Simulation summary

formula; symmetry; lab value; theory; result
BaPt3GeP; Cmcm, no. 63; -; DFT-r2SCAN; "average Bader charge of Ba 1.42 e; average Bader charge of Pt -0.68 e; average Bader charge of Ge 0.40 e; average Bader charge of P 0.22 e"
Ba2MnNbS6 (barium manganese niobium sulfide); Fm-3m, no. 225; -; DFT-r2SCAN; "barium electric field gradient (Vzz) 0.02 ×10²¹ V/m²; sulfur electric field gradient (Vzz) 6.72 ×10²¹ V/m²; ηQ(S) 0.00; modulus of the sulfur nuclear quadrupole coupling e²Qq/h 11.3 MHz; highest ν_NQR(S) 5.64 MHz"
MgTe (magnesium telluride); Cmcm, no. 63; MgTe (P63mc): volume = 32.42 Å³/atom (diffraction); r²SCAN+rVV10; volume 36.8 A^3/atom
SrTe2; Pnma; -; r²SCAN + SOC; "spin splitting of the valence band 0.00 meV; valence-band spin-splitting constant 0.00 eV Å; CB spin splitting 0.00 meV; conduction-band spin-splitting constant α 0.00 eV Å"
V4As2N; Pbam, no. 55; -; DFT-r2SCAN; "μ0M 0.080 T; DOS spin polarization at EF 4 %"
KHBr; C2/m; -; r²SCAN+rVV10 shifted to the HSE06 gap; "long-wavelength refractive index 1.54; ε∞ 2.38; refractive index at a wavelength of 589 nm 1.56; Δn(λ → ∞) 0.032; refractive-index anisotropy at 589 nm 0.034; Abbe number 39"
Sr2IrZn intermetallic; Amm2, no. 38; -; DFT-r2SCAN; "hyperbolic window width 0.00 eV; average interband dielectric loss factor ε″ over the 800–2500 nm band 20"
BaZnBe2F8 (barium zinc beryllium fluoride); C2/m, no. 12; -; DFT-r2SCAN; valence-band separation Ev1 − Ev2 0.26 eV
C10H8Br2CdI2N2; P21/c, no. 14; -; r²SCAN+rVV10 shifted to the HSE06 gap; "lowest photon energy with direct absorption coefficient α_dir ≥ 1 μm⁻¹ 4.16 eV; calculated offset of the absorption onset above the band gap 0.51 eV; lowest photon energy with direct absorption coefficient α_dir ≥ 10 μm⁻¹ 4.81 eV; coefficient of direct absorption for 589 nm light 0.00 per μm; ideal PCE at 0.5 μm absorber thickness (direct transitions only) 0.0 %"
CsTi3Si2O(PO4)6; C2/c; -; r²SCAN+U; "elastic stiffness C44 29.9 GPa; elastic stiffness C55 18.2 GPa; elastic stiffness C66 51.0 GPa; elastic stiffness C15 -0.5 GPa; elastic stiffness C25 3.8 GPa; elastic stiffness C35 7.4 GPa"
InZr4Se8 (indium zirconium selenide); R-3m, no. 166; -; r²SCAN+rVV10; "indium 5s occupation number per atom 1.7; occupied In 5s band centre relative to EF -3.92 eV; indium 5p occupation number per atom 1.1; zirconium 4d occupation number per atom 2.8; selenium 4p occupation number per atom 4.5; occupied Se 4p band centre relative to EF -3.58 eV"
RbInS2 (rubidium indium sulfide); C2/c, no. 15; -; r²SCAN+rVV10; "electron DOS effective mass 0.31 m₀; effective density of states for electrons at T = 300 K 4.2e+18 cm^-3; E_CB2 − E_CB1 0.58 eV; hole effective mass mp* 2.2 m₀; hole density-of-states effective mass 6.9 m₀; hole effective density of states (Nv) at 300 K 4.6e+20 cm^-3"
NiAuAs4 (nickel gold arsenide); P21/c, no. 14; -; DFT-r2SCAN; "ε′(633 nm) 8.8; imaginary part of the dielectric function at 633 nm 33"
Y3Rh7Zn2 intermetallic; R-3m, no. 166; -; DFT-r2SCAN; "G-modulus 58.1 GPa; modulus of elasticity 156 GPa; Poisson ratio 0.34; mass density 9.10 g/cm^3; inverse volume compressibility 163 GPa; universal anisotropy index A^U 0.56"
Sc3NiAg intermetallic; Fmmm, no. 69; -; DFT-r2SCAN; "⟨V_Bader⟩(Sc) 13.2 Å3; ⟨V_Bader⟩(Ni) 27.4 Å3; ⟨V_Bader⟩(Ag) 30.9 Å3"
MnCo2GaC (manganese cobalt gallium carbide); P4/mmm, no. 123; -; DFT-r2SCAN; "Mn 3d PDOS at EF (states/eV/Mn atom) 0.52; Co 3d PDOS at EF (states/eV/Co atom) 0.59; Ga 4s PDOS at EF (states/eV/Ga atom) 0.035; Ga 4p PDOS at EF (states/eV/Ga atom) 0.13; C 2p PDOS at EF (states/eV/C atom) 0.097"
LaPO4; P6222; -; GW (G0W0 from r²SCAN); "VBM quasiparticle weight Z 0.79; QP renormalization factor Z_CBM 0.86"
AlVO3 (aluminum vanadium oxide); P1, no. 1; -; r²SCAN+U shifted to the HSE06 gap; "calculated offset of the absorption onset above the band gap 0.65 eV; lowest photon energy with direct absorption coefficient α_dir ≥ 10 μm⁻¹ 3.07 eV; coefficient of direct absorption for 589 nm light 0.00 per μm; ideal PCE at 0.5 μm absorber thickness (direct transitions only) 6.4 %"
AuInO2 (gold indium oxide); P63/mmc, no. 194; -; DFT-r2SCAN; volume 14.8 A^3/atom
Mg2SiO4; P-3m1, no. 164; Mg2SiO4 (forsterite, Pnma): density = 3.22 g/cm³ (theoretical density); DFT-r2SCAN; "hull distance 66 meV/atom; cohesive energy 5.79 eV per atom; mass density 3.20 g/cm^3"
TiMnGa2; P4/mmm; -; DFT-r2SCAN; "Ti magnetic moment -0.06 μ_B; Mn magnetic moment 3.48 μ_B; Ga magnetic moment -0.06 μ_B"
YNiCuSn2 intermetallic; I-4m2, no. 119; -; DFT-r2SCAN; "R(450 nm) 46 %; R(550 nm) 46 %; R(633 nm) 43 %; R(650 nm) 44 %"
Al2S3 (aluminum sulfide); Cc, no. 9; -; DFT-r2SCAN; nearest-neighbour bond length d(Al–S) 2.18 angstrom
TiNb6Rh intermetallic; Cmmm, no. 65; -; DFT-r2SCAN; total magnetic moment per atom 0.10 μB per atom
Cs4Y3ScSe8 (cesium yttrium scandium selenide); R-3m, no. 166; -; r²SCAN+rVV10 shifted to the HSE06 gap; "long-wavelength refractive index 2.31; ε∞ 5.33; refractive index at a wavelength of 589 nm 2.47; Δn(λ → ∞) 0.072; refractive-index anisotropy at 589 nm 0.108; lowest photon energy with direct absorption coefficient α_dir ≥ 1 μm⁻¹ 3.18 eV"
Ba2Mn2S5; P4/mmm; -; DFT-r2SCAN; total magnetic moment per atom 0.00 μB per atom
Tl3U2VSe6 (thallium uranium vanadium selenide); C2/m, no. 12; -; r²SCAN+rVV10; "average Bader charge of Tl 0.55 e; average Bader charge of U 1.87 e; average Bader charge of V 1.26 e; average Bader charge of Se -1.11 e"
Y4ZnInAl2 intermetallic; R-3m, no. 166; -; DFT-r2SCAN; "elastic stiffness C11 134 GPa; elastic stiffness C12 40.0 GPa; elastic stiffness C13 21.1 GPa; elastic stiffness C33 151 GPa; elastic stiffness C44 33.7 GPa; elastic stiffness C14 -22.6 GPa"
Rb3Ce2YS6; C2/m; -; r²SCAN+rVV10; total magnetic moment per atom 0.17 μB per atom
LiAgCeBr6 (lithium silver cerium bromide); P-31c, no. 163; -; r²SCAN+rVV10; "electron DOS effective mass 45 m₀; effective density of states for electrons at T = 300 K 7.5e+21 cm^-3; E_CB2 − E_CB1 0.00 eV; hole effective mass mp* 2.4 m₀; hole density-of-states effective mass 5.5 m₀; hole effective density of states (Nv) at 300 K 3.2e+20 cm^-3"
VCoNi2; I-4m2; -; DFT-r2SCAN; "average vanadium spin moment with its induced spin polarisation included 0.68 μ_B; average cobalt spin moment with its induced spin polarisation included 1.38 μ_B"
Y2Pt2Si3 (yttrium platinum silicide); Cmcm, no. 63; -; DFT-r2SCAN; volume 17.9 A^3/atom